Calculated properties

Task: estimate the MACE-MPA-0 (machine-learned potential) result for Hf$_4$Ti$_2$SiGeO$_{16}$ [Pmmm].
Answer: compression modulus 208 GPa

Q: What does HSE06@PBE give for an ordered GeS$_{0.2}$Te$_{0.8}$(010) slab [Cm] (film thickness 4.1 Å)?
A: The E$_{vac}$ − E$_{VBM}$ is 4.7 eV.

Task: estimate the DFT-PBEsol result for RuCoGeSi [P2$_1$].
Answer: heat of formation -0.5 eV/atom

Task: estimate the rev-vdW-DF2 result for ordered ZnTe$_{0.75}$Se$_{0.25}$ [P$\bar{4}$3m] (remark: doubtful: it includes the strain energy of another functional's geometry).
Answer: heat of formation -0.5 eV/atom

Task: estimate the Stillinger-Weber (force field) result for Cd2Zn6S6TeSe [Pm].
Answer: VRH shear modulus G 37.07 GPa, aggregate Young's modulus Y (VRH) 96.83 GPa, ω$_{max}$(Γ) of the simulation cell 447.3 cm-1, enthalpy of mixing ΔH$_{mix}$ from the R3m end members CdZn$_3$S$_3$Se and CdZn$_3$S$_3$Te 1.527 meV atom⁻¹, VRH Poisson's ratio 0.306 and longitudinal sound speed in the polycrystalline material 5.322 km/s

Task: estimate the DFT-r2SCAN result for Mn at the Ti position (site 1 of 3) in WTi$_3$Si$_4$ [Pmm2] (1 of 12 replaced).
Answer: lattice constant a 3.055 Å, b-axis lattice constant 7.975 Å, cell parameter along the c axis 4.776 Å, average nearest-neighbor distance at the 12-coordinate dopant site 2.699 Å and per-atom volume change ΔV/V$_0$ -1.432 %

Q: What does DFT-r2SCAN give for the (100) surface of ZrO2 [P42/nmc] (5.4 Å film)?
A: The E$_{vac}$ − E$_{CBM}$ is 1.9 eV.
Experiment gives ZrO2 (phase not stated) an electron affinity of 2.4 eV.

Q: What does PBE0@PBE give for an α-GeTe(11$\bar{2}$0) slab (film thickness 4.2 Å)?
A: The calculated smallest direct gap is 1.600 eV.

Task: estimate the DFT (LDA) result for Na$_2$S [Fm$\bar{3}$m].
Answer: lattice constant a 6.386 Å, D$_{calc}$ 1.990 g cm⁻³, mean distance to the closest neighbouring atom 2.765 Å and shortest interatomic contact 2.765 Å
In the lab, it shows a = 6.53 Å (fluorite, X-ray diffraction) and a density of 1.856 g/cm³ (293 K).

Q: What does PBE+D3(BJ) give for N at the S position (site 4 of 4) in MoReS$_2$Se$_2$ [P1] (1 of 8 replaced)?
A: The lattice constant a is 3.160 Å, the b-axis lattice constant is 5.506 Å, the cell parameter along the c axis is 12.80 Å, the average nearest-neighbor distance at the 3-coordinate dopant site is 2.015 Å and the per-atom volume change ΔV/V$_0$ is -1.028 %.

Q: What does PBE+D3(BJ) give for a rock-salt CdSe(001) slab (film thickness 17.0 Å) (remark: doubtful)?
A: The average DOS within approximately ±0.2 eV of the Fermi level is 0.177 states/eV per atom.

Task: estimate the r2SCAN+D3(BJ) result for BiSb$_3$Se$_3$Te$_3$ [Pm] (remark: doubtful: the gap is so narrow that the bands may be inverted).
Answer: directional harmonic mean hole mass ⟨1/m$_h$*⟩⁻¹ 0.170 m_0

Q: What does GFN1-xTB (tight binding) give for ordered InP$_{0.5}$As$_{0.5}$ [P3m1]?
A: The compression modulus is 61 GPa.

Task: estimate the PET-OMAD-S (machine-learned potential) result for the (010) surface of BiSb3S2Te4 [Cm] (8.3 Å film).
Answer: γ$_{surf}$ 0.3 J m-2

Task: estimate the rev-vdW-DF2 result for a nanosheet of VSeTe [P$\bar{3}$m1] (3 ML).
Answer: calculated bandgap 0.0 eV

Task: estimate the DFT-PBE result for Hf at the Zr position in Zr$_3$Ti$_2$Si$_3$ [P6$_3$/mcm] (1 of 12 replaced).
Answer: lattice constant a 7.801 Å, cell parameter along the c axis 5.329 Å, average nearest-neighbor distance at the 15-coordinate dopant site 3.130 Å and per-atom volume change ΔV/V$_0$ -0.227 %

Task: estimate the PBE+D3(BJ) result for a SrAl$_4$(100) slab [I4/mmm] (film thickness 8.9 Å).
Answer: work function Φ 3.9 eV
In the lab, SrAl4 (body-centred tetragonal, I4/mmm) shows a work function of 3.05 eV (film, (001) face, UPS secondary electron cutoff).

Task: estimate the DFT-PBEsol result for a TaWMo$_2$(110) slab [Fm$\bar{3}$m] (film thickness 9.0 Å).
Answer: γ$_{surf}$ 3.2 J m-2

Q: What does MS2 give for a BaSn(100) slab [Cmcm] (film thickness 8.1 Å)?
A: The work function Φ is 3.2 eV.

Q: What does DFT-PBE give for a Ga$_2$AlNAs$_2$(100) slab [I$\bar{4}$m2] (film thickness 7.6 Å)?
A: The calculated bandgap is 0.0 eV.

Q: What does DFT (LDA) give for ordered Sc$_{0.6}$In$_{0.4}$N [R$\bar{3}$m]?
A: The lattice constant a is 3.204 Å, the cell parameter along the c axis is 38.49 Å, the D$_{calc}$ is 6.328 g cm⁻³, the mean distance to the closest neighbouring atom is 2.233 Å and the average distance d$_{avg}$ from In to the 6 nearest atoms is 2.292 Å.

Task: estimate the DFT (LDA) result for the (11-20) surface of TaWC [P3m1] (7.7 Å film).
Answer: work function Φ 4.3 eV

Task: estimate the PET-OMat-S (machine-learned potential) result for TiRuV$_4$W$_2$O$_{20}$ [Pm].
Answer: cell volume per atom 16 Å³/atom

Task: estimate the DFT-r2SCAN result for rock-salt LaSb [Fm$\bar{3}$m].
Answer: average DOS within approximately ±0.2 eV of the Fermi level 0.090 states/eV per atom